Simulation summary

- Ga2O3 (R-3), at 3 GPa: DFT (PBEsol) volume 10.0 Å^3/atom [measured: Ga2O3 (C2/m) at ambient pressure: volume = 10.44 Å³/atom (273 K, diffraction)]